DFT results

With r2SCAN meta-GGA, we obtain for Rb3VTe4 [I-43m] a theoretical density of 4.01 g/cm^3 and a cohesive energy per atom of 2.90 eV per atom.

With r2SCAN meta-GGA, we obtain for tetragonal YPtGe [I4_1md] a net spin moment of 0.0 μB/atom.

Calculations on trigonal Ag2Mg3C9Cl8 [P-3m1] with r²SCAN+rVV10 yield a theoretical density of 3.02 g/cm^3, a cohesive energy per atom of 5.17 eV per atom and an electronic density of states at the Fermi level N(EF) of 0.004 per eV per atom.

Calculations on orthorhombic TlMgPS4 [I222] (gap: HSE06, wavelength: 589, thickness: 500) with r²SCAN+rVV10 with independent particles and HSE06's gap, at long wavelengths yield an independent-particle refractive index in the long-wavelength limit of 2.22 and a static birefringence Δn (IPA) of 0.037.

With r2SCAN meta-GGA, we obtain for cubic La8Se7 [Fm-3m] a net spin moment of 0.0 μB/atom.

With r2SCAN meta-GGA, we obtain for LuNi [Cmcm] a net spin moment of 0.0 μB/atom.

Calculations on thiogallate-type CdAl2Se4 with GW (G₀W₀@r²SCAN) yield a calculated band gap Eg of 3.7 eV. In experiments on CdAl2Se4 (I-4), the band gap is 3.08 eV (13 K, optical energy gap).

Calculations on trigonal Ca2YH7 [P3m1] with r2SCAN meta-GGA yield a calculated band gap Eg of 0.3 eV.